Computed values

PdAuSn2 (P-3m1, #164) by PBEsol → density of states within about 0.2 eV of the Fermi level 0.337 states/eV per atom, mean Fermi velocity 9.898 10⁵ m/s
rock-salt RbBr (Fm-3m) by r2SCAN → lattice constant a 6.928 Å; vs measured: a = 6.889 Å (fcc, 298 K)
ordered In0.6Ga0.4Sb (R3m, #160), Cd replacing In (Cd_{In}) (site 3 of 3), dopant: Cd, 11.1% by PBEsol → lattice constant a 4.480 Å, lattice constant c 55.36 Å, mean distance from the doped site to its 4 nearest neighbours 2.758 Å, change in volume per atom -0.474 %
(100) rutile-type ZrO2 surface, 9.7 Å thick by LDA → electron affinity 3.98 eV; vs measured: ZrO2 (phase not stated): electron affinity 2.4 eV
TaWMoN3 (P3m1), Bi substituting for Ta, 1 in 4 by optB88-vdW → density of states within about 0.4 eV of the Fermi level 0.469 states/eV per atom
(010) TaNbSe3 surface (P2_1/m, #11), 3.4 Å thick by PBE → work function 4.61 eV
(100) RhNiAs surface (P4/nmm, #129), 8.9 Å thick by r2SCAN → density of states within about 0.2 eV of the Fermi level 0.508 states/eV per atom
Al3P2As (Cm, #8) by PBE+D3 → volume 21.4 Å³/atom
Sb2Te3 (R-3m), sheet, 1 layer by CHGNet 0.3.0+D3(BJ) (machine-learned potential) → cleavage energy 0.38 J/m2
Te (Cmmm, #65) by optB88-vdW → volume 34.3 Å³/atom; vs measured: Te (P3221): volume 33.77 Å³/atom (diffraction)
(010) ordered Sn0.5Ge0.5O2 surface (Cmmm, #65), 6.6 Å thick by PBEsol → ionization energy 7.72 eV
(11-20) MnNiSeTe surface (P3m1, #156), 5.8 Å thick by r2SCAN (remark: doubtful) → net moment 0.66 μB/atom
galena (PbS) (Fm-3m), neutral S vacancy, 32-atom cell by optB88-vdW (remark: doubtful: the moment doesn't fit the electron count, so bands are partly filled on this k-mesh) → net spin moment of the cell 0.563 μB, largest spin moment on one atom 0.024 μB
A15 Nb3Ir by r2SCAN → energy of formation -0.49 eV/atom
(010) ordered MgSe0.75Te0.25 surface (Cm, #8), 10.8 Å thick by LDA (remark: doubtful: it includes the strain energy of another functional's geometry) → surface energy 0.51 J/m2
ordered Hf0.75Zr0.25O2 (I-42m, #121), neutral interstitial Li atom (Li_{i}), 24 atoms/cell by PBEsol → largest spin moment on one atom 0.177 μB